Calculated properties

Q: What does PBEsol give for Y₂Ti₂O₃S₃ [P4̄m2, #115]?
A: The cell volume per atom is 17 Å3/atom.

Task: estimate the PBE result for tetragonal WSi2 [I4/mmm] (remark: without LO-TO splitting).
Answer: ω_max(Γ) 434 1/cm
Experiment gives WSi2 (I4/mmm) a highest zone-centre phonon of 450 cm⁻¹ (film, Raman scattering).

Task: estimate the PBEsol result for cubic zinc(II) sulfide (ε_[001] = -1.6%, uniaxial).
Answer: theoretical bandgap energy 2.1 eV
In experiments on unstrained ZnS (cubic, F-43m), the band gap is 3.68 eV (298 K).

Task: estimate the PBE+D4 result for gallium(II) selenide [P6₃/mmc, #194].
Answer: density of states within about 0.2 eV of the Fermi energy 0.279 states/eV per atom, mean carrier speed at the Fermi energy 8.777 10⁵ m/s and total energy with respect to the R3m structure 162.0 meV/atom

Task: estimate the PBEsol result for CuGaW₂O₈ [P2, #3] (sheared by +2.25% between the [001] and [010] axes).
Answer: energy difference ΔE with respect to the unstrained lattice 1.285 meV/atom and tangential stress 1.711 GPa

Task: estimate the PBE result for a sheet of ScSbSeTe₂ (uniaxial Δa/a0 = +0.5%, with a the shortest lattice vector) (remark: doubtful).
Answer: electron affinity χ 5.0 eV

Q: What does PBE give for C14 HfFe₂ [P6₃/mmc, #194] (ε_[0001] = +0.75%, uniaxial)?
A: The theoretical bandgap energy is 0.0 eV.

Task: estimate the PBE+D3(BJ) result for Mo₃WS₈ [Pmm2, #25] ((010)-plane biaxial strain: +0.8%).
Answer: lattice constant a 3.175 Å, b-axis length 12.05 Å, unit-cell parameter c 5.500 Å, calculated density 5.745 g/cm³, average nearest-neighbor distance 2.405 Å and d_min(Mo–first shell) 2.405 Å

Task: estimate the optB86b-vdW result for Sn2CSi [P21/m].
Answer: density of states within about 0.2 eV of the Fermi energy 0.083 states/eV per atom

Task: estimate the PBE+D3(BJ) result for elemental chlorine [Fmmm, #69] (at 2 GPa).
Answer: calculated density 2.659 g/cm³, average nearest-neighbor distance 2.571 Å and mean distance between the chlorine site and the 5 closest atoms 2.758 Å
Experimentally, Cl2 (solid, Cmce) at ambient pressure has a density of 2.03 g/cm³ (solid state).

Q: What does MACE-MPA-0 (machine-learned potential) give for zinc blende SiGe?
A: The cell volume per atom is 22 Å3/atom.

Q: What does PBEsol give for RbGaO₂ [Fd3̄m, #227] ((001)-plane biaxial strain: +2%, cell clamped out of plane)?
A: The energy difference ΔE with respect to the unstrained lattice is 7.060 meV/atom.